DFT results

compound & symmetry & system & theory & remark & result & measured \\
\hline
GaTi3Zn2 & P4/mmm & +0.75% biaxial strain in the (001) plane & PET-OMat-S (machine-learned potential) & - & frequency of the lowest Γ-point optical mode (negative values denote imaginary frequencies) 102.6 cm⁻¹ & - \\
KSSeTl & I212121 & - & MACE-MPA-0 (machine-learned potential) & - & frequency of the lowest Γ-point optical mode (negative values denote imaginary frequencies) 42.86 cm⁻¹ & - \\
In3Al2N2Sb3 & R3m & - & HSE & - & calculated E_gap 0.00 eV & - \\
BaGe2O6Sr & Fm-3m & - & r²SCAN & without LO-TO splitting & maximum zone-center phonon frequency (no LO-TO splitting) 742 cm⁻¹ & - \\
Hg3Se2Te & P3m1 & - & PET-OMat-S (machine-learned potential) & - & B0 37 GPa & - \\
I6Pb2V & C2/m & - & rVV10 & - & B0 18 GPa & - \\
Pb2SSe & C2/m & -3% biaxial strain in the (001) plane, other dimensions held & GGA-PBEsol & without LO-TO splitting & maximum zone-center phonon frequency (no LO-TO splitting) 231 cm⁻¹ & - \\
Al3Cd2InO8 & R-3m & - & r²SCAN & - & frequency of the lowest Γ-point optical mode (negative values denote imaginary frequencies) 131.7 cm⁻¹; mean κ_lat (T = 300 K) 13.19 W m⁻¹ K⁻¹; κL perpendicular to c at 300 K 11.41 W m⁻¹ K⁻¹; lattice thermal conductivity parallel to c (300 K) 16.74 W m⁻¹ K⁻¹; lattice thermal conductivity (κxx + κyy + κzz)/3 at 300 K with one isotope per element 13.42 W m⁻¹ K⁻¹ & - \\
delta-GaSe & P63mc & -1% uniaxial strain along [1-100] & r²SCAN+D3(BJ) & - & frequency of the lowest Γ-point optical mode (negative values denote imaginary frequencies) 12.25 cm⁻¹ & - \\
Cl6Cs2Si & Fm-3m & - & GGA-PBEsol & - & frequency of the lowest Γ-point optical mode (negative values denote imaginary frequencies) 52.49 cm⁻¹; mean κ_lat (T = 300 K) 0.640 W m⁻¹ K⁻¹; lattice thermal conductivity (κxx + κyy + κzz)/3 at 300 K with one isotope per element 0.654 W m⁻¹ K⁻¹; average electronic part of the relative permittivity 2.861; long-wavelength index of refraction (isotropic average) 1.692; refractive index difference ne − no 0.000 & - \\
BaBrSe & Immm & on the lattice of BaSeI & GGA-PBEsol & - & calculated direct gap Eg,dir 1.993 eV & - \\
tetragonal scheelite bismuth vanadate & - & +1% biaxial strain in the (001) plane & GGA-PBEsol & without LO-TO splitting & maximum zone-center phonon frequency (no LO-TO splitting) 802 cm⁻¹ & unstrained BiVO4 (C2/c): highest zone-centre phonon = 820 cm⁻¹ (powder, symmetric V-O stretching, Raman-active modes only, Raman spectroscopy) \\
Si4TiZr & Amm2 & - & GGA-PBEsol & - & electron-phonon mass enhancement parameter λ 0.170; electron mean free path λ (300 K) 14.81 nm & - \\
silicon phosphide & P-3m1 & -1% biaxial strain in the (0001) plane & HSE06+D3(BJ) & - & calculated direct gap Eg,dir 2.774 eV & unstrained SiP (Cmc21): band gap = 1.71 eV \\
C3GeSi4 & I-42m & +1% uniaxial strain along [110] & HSE & - & mean transverse strain ε_trans -0.175 % & - \\
B2Ta3 & P4/mbm & - & HSE & - & calculated E_gap 0.00 eV & - \\
CdPb4STe4 & R-3m & - & GGA-PBEsol & - & B0 50 GPa & - \\
AsCaMgPSr & Cmc21 & at 1 GPa & r²SCAN & - & frequency of the lowest Γ-point optical mode (negative values denote imaginary frequencies) 83.53 cm⁻¹ & - \\
wurtzite beryllium sulfide & P63mc & at 3 GPa & HSEsol & - & cell volume per atom 13.7 Å^3/atom & - \\
Ag2AlCdGaS8Zn3 & P1 & - & GGA-PBEsol & - & calculated E_gap 1.60 eV & - \\
AsLa2Pd2Sn & P-6m2 & at 2 GPa & vdW-DF-cx & - & cell volume per atom 23.2 Å^3/atom & - \\
Sr2AgCuAs2 & P-6m2 & - & GGA-PBEsol & - & Voigt–Reuss–Hill shear modulus 38.00 GPa; Young's modulus (Voigt–Reuss–Hill average) 93.97 GPa; C11 138.1 GPa; C12 47.06 GPa; C13 30.39 GPa; C33 74.03 GPa & - \\
CdMg3Te4 & P-4m2 & - & r²SCAN & - & calculated E_gap 2.45 eV & CdMg3Te4 (alloy, F-43m): band gap = 2.8 eV (film) \\
Mg3ZnO4 & P-43m & - & GLLB-SC & - & calculated direct gap Eg,dir 5.625 eV & - \\